First-principles data

compound, space group, system, functional, calculated energy band gap [eV], experiment
trigonal Pb3SrTa2O9, #164, -, hybrid DFT (HSE06), 3.81, -
CdHgSe2, P4/mmm, -, DFT (r2SCAN), 0.00, -
cubic V3Cr5, #229, -, hybrid DFT (HSE06), 0.00, -
cubic W2CrMn, #225, at the lattice parameters of V2CrMn, PBEsol+SOC, 0.00, -
B2 PbS, -, at 6 GPa, hybrid DFT (HSE06), 0.00, PbS (Fm-3m) at ambient pressure: band gap 0.4 eV (298 K)
MgCdSi2As4, Fmm2, -, hybrid DFT (HSE06), 0.68, -
rhombohedral Cu6Sn, #166, at the lattice parameters of Cu6Ge, DFT (r2SCAN), 0.00, -
cubic TiBiO3, #221, -, TASK, 0.00, -
rhombohedral ordered In0.75Ga0.25Se0.75S0.25, #160, [11-20]–[0001] shear strain: +3.6%, PBE0, 1.82, -
trigonal Ba3HfMn2O9, #164, [0001]–[11-20] shear strain: +4.5%, DFT-PBEsol, 1.24, -
trigonal MoReS4, #164, at 1 GPa, rev-vdW-DF2, 0.00, -
tetragonal Nb2Rh2InSb, #122, -, hybrid DFT (HSE06), 0.86, -
cubic Rb2SeBr6, #225, at the lattice parameters of Rb2SeCl6, DFT (LDA), 1.42, -
Ag2SiSe3, Cc, at 1.5 GPa, DD-PBE0, 1.76, -
monoclinic NiGe, #12, -, SCAN, 0.00, -
WTeO6, P3, -, hybrid DFT (HSE06), 3.53, -
monoclinic Ta2IrAl5, #12, -, AM05, 0.00, -
monoclinic Pd2AlGe, #14, at the lattice parameters of Pd2AlSn, hybrid DFT (HSE06), 0.00, -
monoclinic SnPtSe4, #12, -, CAM-B3LYP, 3.41, -
tetragonal Co4Si, #87, non-spin-polarized, hybrid DFT (HSE06), 0.00, -
chalcopyrite CuBS2, -, "(100) biaxial strain, ε = +1.6%", DFT (LDA), 1.70, "CuBS2 (I-42d): optical gap 3.61 eV (at an unstated temperature, by diffuse reflectance, on a powder)"
orthorhombic ordered Cd0.2Zn0.8O, #71, "ε = +4.5% along [010], all other strain components zero", hybrid DFT (HSE06), 1.68, -
tetragonal CHN, I4mm, at 1 GPa, Hartree-Fock, 15.57, -
Pt4AgPdPb2, I4/mmm, -, PBEsol+DMFT, 0.00, -